Simulation summary

- ZrTe₂, atomically thin sheet, uniaxial strain εxx = -0.5%, x ∥ shortest lattice vector: MS2 N(E) within ~0.2 eV of EF 0.284 states/eV per atom
- rock-salt VN in Fm-3m: PBE elastic stiffness coefficient c44 126.8 GPa, Poisson's ratio (Voigt–Reuss–Hill average) 0.283, longitudinal sound speed in the polycrystalline material 9.253 km/s, polycrystalline transverse sound velocity 5.089 km/s, Debye temperature from elastic wave velocities 818.8 K; vs experiment: Debye temperature 420 K (B1, calorimetric, computed per mole of metal atoms, not per mole of all atoms, low-temperature specific heat); VN (Fm-3m): C44 133 GPa (film, line-focus acoustic microscopy), Poisson's ratio 0.256 (film, VRH average of measured elastic constants)
- MoBi₂O₆ in Cmce, under an applied pressure of 8 GPa: r²SCAN (remark: doubtful: the gap is so narrow that the bands may be crossed or inverted) computed lowest direct bandgap 0.095 eV
- WMoCSi in P3m1, +1% biaxial strain in the (0001) plane: PBEsol strain perpendicular to the (0001) plane -0.664 %
- CuInW2O8 in P2: PBEsol (remark: doubtful) harmonic average of the effective mass of holes over crystal directions 2.837 mₑ
- MoWSTe₃ in P3m1, +1.2% biaxial strain parallel to (0001): rev-vdW-DF2 mean atomic volume 23.7 Å3/atom
- ordered Cd₀.₅Zn₀.₅S in P3m1, +1% biaxial strain parallel to (0001): LDA mean atomic volume 21.3 Å3/atom
- SnCdO₃ in R3c: PBEsol conduction-band effective mass 0.15 mₑ
- WZ GaAs, +2% biaxial (101̄0) strain at constant perpendicular cell length: GW (G0W0@PBE) computed lowest direct bandgap 0.858 eV; vs experiment: unstrained GaAs (zincblende, F-43m): band gap 1.43 eV
- SnIn in P4/mmm: MACE-MPA-0 (machine-learned potential) mean atomic volume 27.4 Å3/atom
- Ge₅Si₇ in P3m1: PBEsol (remark: doubtful: the gap is so narrow that the bands may be crossed or inverted) computed E_gap 0.13 eV
- S in R3̄m: PET-OMat-S (machine-learned potential) (remark: doubtful: it includes the strain energy of another functional's geometry) relative energy E_rel (reference: P3221 structure) 519.7 meV/atom
- Cu₆SbAsSe₈ in Amm2, -0.75% biaxial strain parallel to (001): r²SCAN mean atomic volume 21.9 Å3/atom
- ordered Ga₀.₃₇₅Al₀.₆₂₅N in Cm, -1% biaxial strain parallel to (001): PBE harmonic average of the effective mass of holes over crystal directions 0.646 mₑ
- Ge₂N₂O in Cmc2₁: SevenNet-0 (machine-learned potential) mean atomic volume 14.3 Å3/atom; vs experiment: volume 13.68 Å³/atom (diffraction)
- TaNbO5 in C2/m, at 2 GPa: r²SCAN maximum first-shell O–neighbour separation r_max 2.165 angstrom, ΔV/V -0.876 %